We ran mBEEF on the Ir-Sn-Pb compound IrSnPb (P4/mmm, no. 123) ((2+2) SL) and found that its formation energy from the elements is -0.14 eV per atom.

We ran PBEsol on the Co-Ni-Pt compound Co6NiPt (P4/mmm, no. 123) ((2+2) SL) and found that its density ρ is 11.33 g/cm^3, its average nearest-neighbor distance is 2.452 Å, its a-axis length is 2.541 Å, its length of lattice vector c is 27.56 Å, its average distance between Ni and its 12 nearest neighbours is 2.487 Å and its average distance between Pt and its 12 nearest neighbours is 2.599 Å.

We ran PBEsol on the cobalt boride CoB (Pnma, no. 62) and found that its formation energy from the elements is -0.48 eV per atom.

We ran vdW-DF3-opt2 on L12 VCo3 and found that its cell volume per atom is 10.5 Å3/atom. In experiments on VCo3 (P6/mmm), the volume is 11.21 Å³/atom (diffraction).